Computed values

* ZrZn2Sb in I-4m2: r2SCAN meta-GGA density of electronic states g(E) within roughly 0.2 eV on either side of the Fermi level 0.359 states/eV per atom, ⟨vF⟩ 5.316 10⁵ m/s, orientationally averaged unscreened plasma frequency 4.228 eV, Drude plasma frequency for light polarized in the basal plane 4.590 eV, unscreened plasma frequency along c 3.388 eV, (ρλ)_avg over directions 17.61 10⁻¹⁶ Ω m²
* AlSiTe₃ in P3̄1m: r2SCAN+rVV10 heat of formation -0.3 eV atom⁻¹
* cesium triiodide (CsI₃) in R3̄m: r2SCAN+rVV10+SOC atomic volume 46 Å³ per atom [experiment: CsI3 (Pnma): volume = 47.45 Å³/atom (diffraction)]
* GaBAs₂ in R3m, at 5 GPa: GGA-PBEsol atomic volume 17 Å³ per atom
* InAl₄P₃Se₃ in Pmm2: GW (G₀W₀@HSE06) computed minimum direct energy gap 2.483 eV
* GaZnHfMg in Pmmm: r2SCAN meta-GGA atomic volume 17 Å³ per atom
* Cu₂V in Immm: GGA-PBEsol density of electronic states g(E) within roughly 0.2 eV on either side of the Fermi level 0.679 states/eV per atom, ⟨vF⟩ 2.599 10⁵ m/s, GH 53.00 GPa, Young's modulus E in the Hill approximation 145.2 GPa, Hill-averaged Poisson ratio 0.370, longitudinal wave velocity of the polycrystalline aggregate 5.552 km/s
* ordered LiBa₀.₅Ca₀.₅Bi in P3̄m1: PET-OMat-S (machine-learned potential) (remark: without LO-TO splitting) ω_max(Γ) 329 cm^-1